Formula, Space group, Case, measured, Theory, Remark, Result
AlGaNAs, "P3m1, No. 156", in the unit cell of GaAlNP, -, PBE, "doubtful: differences from other cells or methods may come from unequal k-meshes, smearings or other settings", min. optical phonon freq. at Γ (imag. as negative) 78.36 1/cm
Mg3ZnO4, Cmmm, -, -, revPBE+U+D3(BJ)-ATM, -, volume per atom 9.5 Å3/atom
Sn3SiO8, "R-3, No. 148", "biaxially strained by +2.4% in the (0001) plane, cell otherwise fixed", -, mBJ, doubtful, hole effective mass (harmonic mean over directions) 2.376 m_0
RuTiPb2O6, "Fm-3m, No. 225", -, -, SevenNet-0 (machine-learned potential), -, "speed of sound (longitudinal, polycrystalline) 5.090 km/s; polycrystalline transverse sound velocity 2.141 km/s; θD from elastic constants 309.8 K"
ReMoSe4, "P-6m2, No. 187", -, -, rev-vdW-DF2, -, formation enthalpy -0.38 eV atom⁻¹
Cu3PAs, Pmm2, -, -, PBEsol, -, formation enthalpy 0.07 eV atom⁻¹
RuB4, "Pnnm, No. 58", at 6 GPa, -, r²SCAN, -, density of electronic states g(E) within roughly 0.2 eV on either side of the Fermi level 0.224 states/eV per atom
β-AlAgO2, -, "biaxially strained by +2.4% in the (010) plane, cell otherwise fixed", -, PBEsol, -, energy relative to the unstrained structure 10.47 meV per atom; ⟨σ∥⟩ (tension positive) 5.649 GPa
Mo2S3Te, -, "two-dimensional crystal, in-plane εxx = εyy = +3%", -, PBE, -, IP 5.30 eV
GaScO3, R3m, on the lattice of GaAlO3, -, RPBE, -, effective mass of electrons 0.69 m_0
GaInSc2O6, "R3, No. 146", "biaxially strained by +1.5% in the (0001) plane, cell otherwise fixed", -, r²SCAN, -, average nearest-neighbour interatomic distance 2.052 angstrom; shortest center-to-vertex distance in the O coordination polyhedron 1.987 angstrom; maximum distance from O to its first-shell neighbors 2.315 angstrom
PdTe2, "P-3m1, No. 164", "biaxial ε∥ = +3.6%, (0001) plane", "unstrained PdTe2 (P-3m1): volume = 23.90 Å³/atom (113 K, diffraction)", PBEsol, -, volume per atom 24.5 Å3/atom
GeSi13, "R3m, No. 160", -, -, PBEsol, -, effective mass of electrons 0.26 m_0
WTa2Si6, "C222, No. 21", -, -, PBE, -, volume per atom 14.4 Å3/atom
ZnCaO2, "P-6m2, No. 187", -, -, PBE, -, effective mass of electrons 0.19 m_0
ZnO, -, -, "highest zone-centre phonon = 552 cm⁻¹ (the silent B1 mode, at 10 K, by inelastic neutron scattering, on a single crystal)", PBEsol+D3(BJ), without LO-TO splitting, highest-frequency Γ mode without LO–TO splitting 545 1/cm
HfFe4Si2, P42/mnm, -, -, PBE, -, a-axis length 6.879 angstrom; c-axis length 3.710 angstrom
La4S5O, "Cm, No. 8", "biaxially strained by -3.6% in the (001) plane, cell otherwise fixed", -, PBE, -, average nearest-neighbour interatomic distance 2.645 angstrom; shortest center-to-vertex distance in the S coordination polyhedron 2.754 angstrom; maximum distance from S to its first-shell neighbors 3.375 angstrom
ZnCdI4, -, two-dimensional crystal, -, HSE06, -, "calculated direct gap Eg,dir 3.289 eV"
B3N2P, "Imm2, No. 44", -, -, MACE-MPA-0 (machine-learned potential), without LO-TO splitting, highest-frequency Γ mode without LO–TO splitting 686 1/cm
HfGeN2, "P4/mmm, No. 123", -, -, optB88-vdW, -, θD from elastic constants 431.4 K
rutile (TiO2), -, "biaxial ε∥ = -1.5%, (001) plane", "unstrained TiO2 (anatase, I41/amd): hole mass = 0.8 m_e", GFN1-xTB (tight binding), -, hole effective mass (harmonic mean over directions) 0.806 m_0; energy relative to the unstrained structure 3.339 meV per atom; ⟨σ∥⟩ (tension positive) -3.964 GPa
SnZrCs4I12, "R-3m, No. 166", "biaxial ε∥ = +0.75%, (11-20) plane", -, PBE, -, energy relative to the unstrained structure 0.197 meV per atom; ⟨σ∥⟩ (tension positive) 0.098 GPa
Ge2SSe, "Pmn21, No. 31", "biaxial ε∥ = +1.2%, (010) plane", -, LDA, -, effective mass of electrons 0.20 m_0